DFT results

1. orthorhombic K<sub>2</sub>CdSn (Cmcm): r2SCAN+rVV10 DOS effective mass of electrons m<sub>de</sub> 0.82 m_e, minimum directional electron effective mass 0.26 m_e, electron effective mass in the heaviest direction 2.07 m_e, energy of the next band above the CBM at the same k-point, relative to the CBM 0.65 eV, valence-band DOS effective mass 0.86 m_e, minimum eigenvalue of the hole effective-mass tensor 0.44 m_e
2. monoclinic ordered Ag<sub>2</sub>I<sub>0.5</sub>Cl<sub>2.5</sub> (C2/m): DFT (r2SCAN) density ρ 5.13 g/cm³, E<sub>compound</sub> − E<sub>competing</sub> phases 19 meV per atom, atomisation energy per atom 2.47 eV/atom
3. monoclinic Cu<sub>3</sub>Al<sub>3</sub>Ge<sub>8</sub>Se<sub>14</sub> (C2): DFT (r2SCAN) total magnetic moment per atom 0.00 Bohr magnetons per atom
4. monoclinic SrHg<sub>2</sub>O<sub>2</sub> (C2/m): r2SCAN+rVV10 total magnetic moment per atom 0.00 Bohr magnetons per atom
5. YbBi2 (Cmcm): isotropic Eliashberg theory in PBEsol T<sub>c</sub> (isotropic Migdal–Eliashberg) 0.0 K
6. triclinic RbReO<sub>2</sub>Cl<sub>4</sub> (P1): r2SCAN+rVV10 density ρ 3.95 g/cm³, E<sub>compound</sub> − E<sub>competing</sub> phases 12 meV per atom
7. hexagonal Li<sub>2</sub>CaMg<sub>3</sub> (P6/mmm): DFT (r2SCAN) total magnetic moment per atom 0.00 Bohr magnetons per atom
8. orthorhombic Cs<sub>2</sub>LiVO<sub>4</sub> (Pmn2<sub>1</sub>): DFT (r2SCAN) total magnetic moment per atom 0.00 Bohr magnetons per atom
9. rhombohedral ordered Na<sub>0.5</sub>Li<sub>0.5</sub>H (R-3m): DFT (r2SCAN) atomic volume 10.9 A^3/atom
10. rock salt lanthanum phosphide: PBEsol, at 300 K with vibrations finite-temperature volume V at 300 K (DFT-PBEsol, vibrations included) 26.95 A^3/atom; vs expt.: volume 27.18 Å³/atom (diffraction)
11. monoclinic PbAl<sub>2</sub>I<sub>2</sub>Br<sub>6</sub> (C2/m): rev-vdW-DF2 density ρ 4.13 g/cm³, E<sub>compound</sub> − E<sub>competing</sub> phases 34 meV per atom
12. TbAlGeTe (P3m1): DFT (r2SCAN) atomic volume 26.6 A^3/atom
13. orthorhombic CuC<sub>6</sub>N<sub>4</sub>H<sub>8</sub> (Fdd2): DFT (r2SCAN) atomic volume 10.1 A^3/atom; vs expt.: volume 10.24 Å³/atom (296 K, diffraction)
14. δ′-LiAl<sub>3</sub>: DFT (r2SCAN) density ρ 2.29 g/cm³, E<sub>compound</sub> − E<sub>competing</sub> phases 10 meV per atom, atomisation energy per atom 3.18 eV/atom, total DOS at the Fermi energy 0.30 per eV per atom
15. rhombohedral Na<sub>4</sub>H<sub>3</sub>(OH) (R3m): rev-vdW-DF2 atomic volume 12.8 A^3/atom
16. Bi2S3 (P-3m1): r2SCAN+rVV10 enthalpy of formation -0.42 eV/atom; vs expt.: Bi2S3 (orthorhombic, Pnma): formation enthalpy -143.1 kJ/mol (298 K)
17. 2H-tungsten disulfide: rev-vdW-DF2 atomic volume 18.0 A^3/atom; vs expt.: volume 17.68 Å³/atom (diffraction)
18. monoclinic KAsH<sub>2</sub> (P2<sub>1</sub>/m): hybrid DFT (HSE06) calculated E<sub>gap</sub> 2.74 eV
19. rhombohedral CaMg<sub>2</sub>GaN<sub>3</sub> (R3m): DFT (r2SCAN) (remark: without LO-TO splitting) top zone-centre optical mode 696 cm⁻¹
20. PbI2 (Fm-3m): r2SCAN+rVV10 total magnetic moment per atom 0.00 Bohr magnetons per atom
21. monoclinic Bi<sub>3</sub>SbBrCl<sub>3</sub> (C2/m): r2SCAN+rVV10 atomic volume 31.5 A^3/atom
22. tetragonal Ba<sub>3</sub>Au<sub>2</sub> (P4/mbm): isotropic Eliashberg theory in PBEsol T<sub>c</sub> (isotropic Migdal–Eliashberg) 0.0 K
23. hexagonal YPdSn (P6<sub>3</sub>mc): DFT (r2SCAN) density ρ 7.78 g/cm³, atomisation energy per atom 4.77 eV/atom, total DOS at the Fermi energy 0.678 per eV per atom
24. HT-TiPtGe (Pnma): DFT (r2SCAN) atomic volume 15.6 A^3/atom